Calculated properties

When a (100) slab of Fe<sub>6</sub>Ga<sub>2</sub>Al (C2/m) (5.9 Å thick film) is calculated with DFT (PBEsol), the net magnetization is 1.56 μB per atom.
We ran hybrid DFT (HSE06) on FeIr<sub>2</sub> (C2/m) (remark: not the ground state) and found that its net magnetization is 1.26 μB per atom.
We ran DFT (r2SCAN) on AgCo3CuAl3 (P4mm) and found that its net magnetization is 0.55 μB per atom.
When a (100) slab of MnFeSn<sub>4</sub> (I422) (9.7 Å thick film) is calculated with DFT (r2SCAN), the net magnetization is 0.90 μB per atom.
We ran hybrid DFT (HSE06) on GdYPd6In (P3m1) and found that its net magnetization is 0.80 μB per atom.
When the (110) surface of SrFeO2Cl (C2/m) (10.8 Å film) is calculated with r2SCAN+rVV10 (remark: not the ground state), the net magnetization is 1.00 μB per atom.
When a (100) slab of gadolinium(III) telluride (Gd<sub>2</sub>Te<sub>3</sub>) (Pnma) (11.9 Å thick film) is calculated with HISS, the net magnetization is 2.80 μB per atom.
We ran hybrid DFT (HSE06) on a (010) slab of Ga<sub>2</sub>V<sub>2</sub>O<sub>7</sub> (C2/m) (8.5 Å thick film) and found that its net magnetization is 0.18 μB per atom.
When Mn2NiO8 (P-3) is calculated with r2SCAN+rVV10, the net magnetization is 0.18 μB per atom.
When a (10-11) slab of sodium manganese trichloride (NaMnCl<sub>3</sub>) (R-3) (10.8 Å thick film) is calculated with DFT (r2SCAN), the net magnetization is 1.00 μB per atom.
We ran HISS on a (100) slab of Fe<sub>8</sub>Al<sub>2</sub>Si (C2/m) (15.0 Å thick film) and found that its net magnetization is 1.96 μB per atom.
We ran DFT (r2SCAN) on the (110) surface of FeBiO4 (I41md) (4.8 Å film) and found that its net magnetization is 0.50 μB per atom.
When the (010) surface of TiVO4 (P21/m) (7.3 Å film) is calculated with hybrid DFT (HSE06), the net magnetization is 0.17 μB per atom.
We ran DFT (r2SCAN) on Cs<sub>3</sub>KNiO<sub>4</sub> (Cm) and found that its net magnetization is 0.22 μB per atom.
When Mn<sub>3</sub>Co<sub>2</sub>Te<sub>6</sub> (R-3) is calculated with hybrid DFT (HSE06), the net magnetization is 1.38 μB per atom.
When a (100) slab of YMnSiN (P4/nmm) (5.4 Å thick film) is calculated with vdW-DF2, the net magnetization is 0.33 μB per atom.
In experiments on Co2FeGe (full-Heusler, Fm-3m), the saturation moment per atom is 1.425 μB. When Co<sub>2</sub>FeGe (Pm-3m) is calculated with hybrid DFT (HSE06), the net magnetization is 1.50 μB per atom.
When the (110) surface of MnCo5 (P4/mmm) (6.9 Å film) is calculated with DFT (r2SCAN), the net magnetization is 2.21 μB per atom.
We ran vdW-DF-C09 on Fe2HfSi2 (Pbcm) and found that its net magnetization is 0.18 μB per atom.
When a (001) film of Co5Ni2 (about 11 Å thick ({210} on the underlying cubic axes), with Fe for the outermost Co) is calculated with DFT (r2SCAN), the net magnetization is 1.69 μB per atom.
When Ti<sub>3</sub>AlGa (Cm) is calculated with DFT (PBEsol), the net magnetization is 0.15 μB per atom.
We ran N12 on K<sub>2</sub>TiF<sub>5</sub> (Immm) and found that its net magnetization is 0.12 μB per atom.
When a (11-20) slab of Fe<sub>4</sub>PtNi<sub>3</sub> (R3m) (3.8 Å thick film) is calculated with DFT (PBEsol) (remark: doubtful: the cells may differ in a second way, such as a distortion that only some of them made, so their differences needn't come from the stated change), the net magnetization is 1.73 μB per atom.
We ran HSEsol on a (11-20) slab of Co<sub>3</sub>PtNi<sub>2</sub> (P3m1) (6.4 Å thick film) and found that its net magnetization is 1.37 μB per atom.
We ran LDA+U on NiBi<sub>2</sub>F<sub>8</sub> (C2/m) (remark: not the ground state) and found that its net magnetization is 0.18 μB per atom.
When MnSnSe4 (P-1) is calculated with LDA+SOC, the net magnetization is 0.47 μB per atom.
We ran optPBE-vdW on a (110) slab of Pt<sub>4</sub>NiCu<sub>5</sub> (C2/m) (10.9 Å thick film) and found that its net magnetization is 0.07 μB per atom.
We ran hybrid DFT (HSE06) on a (11-20) slab of CoAg<sub>3</sub>Cu<sub>2</sub> (P3m1) (8.2 Å thick film) and found that its net magnetization is 0.32 μB per atom.
We ran PBEsol+U+SOC on Cr<sub>2</sub>Ag<sub>2</sub>SbS<sub>6</sub> (C2/m) and found that its net magnetization is 0.45 μB per atom.
We ran DFT (PBEsol) on YMn2B2(100) surface (#139) (3.4 Å thick film) and found that its net magnetization is 1.11 μB per atom.
When a (10-10) slab of U<sub>2</sub>Co<sub>3</sub>Si (P6<sub>3</sub>/mmc) (8.7 Å thick film) is calculated with DFT (LDA), the net magnetization is 0.20 μB per atom.
When the (0001) surface of MnFe3 (P63/mmc) (5.8 Å film) is calculated with hybrid DFT (HSE06), the net magnetization is 3.36 μB per atom.